| Crystal | Space group | Theory | Calculated electronic band gap [eV] | measured |
|---|---|---|---|---|
| NaScSe2O6 | No. 62 | DFT-HSE06 | 5.37 | optical gap = 5.5 eV (298 K, UV-vis diffuse reflectance) |
| olivine-type InYbCaS4 | - | r2SCAN+rVV10 | 0.24 | - |
| MgSeO3 | No. 62 | DFT-HSE06 | 5.61 | - |
| BiEuRa2O6 | No. 148 | DFT-HSE06 | 3.30 | - |
| ordered Ba0.5Sr0.5Bi2 | No. 6 | r2SCAN+rVV10 | 0.00 | - |
| Zr2GeSiTe2 | P-4m2 | DFT-HSE06 | 0.00 | - |
| InTlSiS4 | No. 62 | DFT-HSE06 | 3.49 | - |
| MnMgB2O5 | No. 2 | DFT-HSE06 | 5.10 | - |
| BaCoCr2O8 | C2/m | DFT-HSE06 | 2.55 | - |
| AuLaO | No. 129 | DFT-HSE06 | 0.38 | - |
| MgBa3Si2 | No. 72 | DFT-HSE06 | 0.45 | - |
| AlInCo2Fe2Ti2 | No. 115 | DFT-r2SCAN | 0.00 | - |
| MnNa3H7 | No. 42 | DFT-r2SCAN | 0.73 | - |
| YbPt2Si | Pnma | DFT-r2SCAN | 0.00 | - |
| (NH4)2PtBr6 | Fm-3m | r2SCAN+rVV10 | 1.18 | - |
| SnYSe | No. 139 | DFT-HSE06 | 0.00 | - |